DFT results

We ran r2SCAN on sodium zinc phosphide (NaZnP) [P4/nmm] and found that its formation energy from the elements is -0.5 eV per atom.

We ran PBEsol on CaNbO3 [Pnma] and found that its shear modulus μ is 79 GPa and its E is 205 GPa.

We ran r2SCAN on CoV2F9 [P-3m1] and found that its crystallographic density D_x is 3.24 g/cm3, its formation energy with respect to competing phases is 25 meV/atom, its cohesive energy is 4.78 eV per atom and its density of states at the Fermi level is 0.31 per eV per atom.

When α-GeS (light: sun, lifetime: 1, gap: HSE06, bands: semilocal) is calculated with a photovoltaic cell's simulation (drift-diffusion, with HSE06's gap and AMSET on r2SCAN's bands), the solar-to-electric conversion efficiency is 9.2 %, the V_oc under sunlight is 0.90 V, the short-circuit photocurrent normalised to incident solar power is 129 mA/W and the FF under sunlight is 79 %.

We ran r2SCAN on monoclinic AlNbO₄ and found that its formation energy from the elements is -3.1 eV per atom.

We ran r2SCAN on the (210) surface plane of Cu1 Mn1 O6 Te1 [P4₂nm] and found that its γ_surf is 1.1 J/m^2.

When Heusler Co2TiSn [Fm-3m] is calculated with PBEsol+DMFT at 600 K with a fixed double counting, paramagnetic, the paramagnetic DMFT band gap is 0.0 eV, the DMFT mass renormalization is 2.07, the Sommerfeld coefficient γ per formula unit from DMFT is 26.1 mJ/(mol K²), the largest instantaneous local magnetic moment along one axis from DMFT is 1.59 μ_B and the DMFT long-time local moment along one axis in the paramagnetic state, maximum over sites is 0.60 μ_B.

When protactinium vanadium oxide (PaV₃O₆) [R3] is calculated with r2SCAN+rVV10, the shear modulus μ is 67 GPa and the E is 178 GPa.

When PbCl2-type BaBrCl [Pnma] is calculated with r2SCAN+rVV10, the total magnetic moment per atom is 0.0 μB/atom.

We ran r2SCAN on the (110) surface plane of calcium hafnium oxide (Ca₂HfO₄) [Pbam] and found that its γ_surf is 1.3 J/m^2.

When monoclinic In₂Ge₂O₇ is calculated with HSE06, the calculated energy band gap is 3.8 eV. Measurements on it find a band gap of 4.43 eV.

When spinel ZnIn₂O₄ [Fd3̄m] is calculated with an optimally tuned hybrid (PBE-based, with a spin-orbit correction), the offset of the lowest direct gap above the band gap, calculated with the optimally tuned hybrid is 0.02 eV.

We ran HSE06 on magnetoplumbite-type CaAl₁₂O₁₉ and found that its calculated energy band gap is 6.4 eV.

We ran r2SCAN on HoNiO3 [Pnma] and found that its cell volume per atom is 10 Å³/atom. Measurements on HoNiO3 (Pnma) find a volume of 10.60 Å³/atom (diffraction).

We ran PBEsol+DMFT at 600 K, paramagnetic on Ca3Mn3N5 [P-1] and found that its largest instantaneous local magnetic moment along one axis from DMFT is 4.21 μ_B, its DMFT long-time local moment along one axis in the paramagnetic state, maximum over sites is 4.09 μ_B and its paramagnetic DMFT band gap is 0.0 eV.

We ran r2SCAN on ordered Sr₀.₂₅Ca₀.₇₅O [R3̄m] and found that its shear modulus μ is 74 GPa and its E is 182 GPa.